Calculated properties

Crystal & Symmetry & Case & Method & V/N [A^3/atom] & measured \\
\hline
Pb0.75Mn0.25Se & Fm-3m & random alloy & r2SCAN+rVV10 & 27 & - \\
Ta$_2$V$_{0.25}$Mg$_{0.75}$O$_6$ & P4$_2$/mnm & statistically disordered mixed crystal & r2SCAN+U & 11 & - \\
ordered Mg$_{0.5}$Cd$_{0.5}$Te & Pmn2$_1$ & - & r2SCAN+rVV10 & 34 & - \\
C9H6DyN3O7 & P-1 & - & r2SCAN+rVV10 & 10 & - \\
Lu$_{0.25}$Bi$_{0.75}$VO$_4$ & I4$_1$/a & statistically disordered mixed crystal & r2SCAN meta-GGA & 12 & - \\
Zr$_4$Ta$_2$C$_5$ & C2/m & - & r2SCAN meta-GGA & 13 & - \\
Co$_{0.75}$Mn$_{0.25}$Si & P2$_1$3 & statistically disordered mixed crystal & r2SCAN meta-GGA & 11 & - \\
ZnGa$_2$SiAs$_4$ & I-42m & - & r2SCAN meta-GGA & 22 & - \\
Zn(Cr$_{0.75}$Fe$_{0.25}$)$_2$O$_4$ & Fd-3m & statistically disordered mixed crystal & r2SCAN+U & 10 & - \\
Fr$_2$LiGaAs$_2$ & Ibam & - & r2SCAN+rVV10 & 30 & - \\
Ti2Te3S & Pm & - & r2SCAN+rVV10 & 26 & - \\
Mo$_{0.857}$W$_{0.143}$Se$_2$ & R3m & statistically disordered mixed crystal & r2SCAN+rVV10 & 21 & - \\
V$_{0.25}$La$_{0.75}$Pd$_3$ & Pm-3m & statistically disordered mixed crystal & r2SCAN meta-GGA & 18 & - \\
Ba$_2$MnB$_6$O$_{12}$ & R-3 & - & r2SCAN+U & 12 & volume = 11.78 Å³/atom (diffraction) \\
SrCu3Sn4O12 & Im-3 & - & r2SCAN meta-GGA & 11 & - \\
CaPd$_2$As$_2$ & I4/mmm & - & r2SCAN meta-GGA & 19 & - \\
W(S$_{0.628}$O$_{0.372}$)$_2$ & R3m & statistically disordered mixed crystal & r2SCAN+rVV10 & 17 & - \\
Sr2Ru3O8 & C2/m & - & r2SCAN meta-GGA & 14 & - \\
(Ga$_{0.375}$Al$_{0.625}$)$_2$O$_3$ & R-3c & statistically disordered mixed crystal & r2SCAN meta-GGA & 9 & - \\
(Bi$_{0.2335}$As$_{0.7665}$)$_2$Te$_3$ & R-3m & statistically disordered mixed crystal & r2SCAN+rVV10 & 31 & - \\
MnPdTe2 & R3m & - & r2SCAN+rVV10 & 26 & - \\
(Co$_{0.25}$Ni$_{0.75}$)$_2$MnSn & Fm-3m & statistically disordered mixed crystal & r2SCAN meta-GGA & 14 & - \\
Y$_{0.25}$Bi$_{0.75}$VO$_4$ & I4$_1$/amd & statistically disordered mixed crystal & r2SCAN meta-GGA & 14 & - \\
Sn$_{0.486}$Sr$_{0.514}$Te & Fm-3m & statistically disordered mixed crystal & r2SCAN+rVV10 & 35 & - \\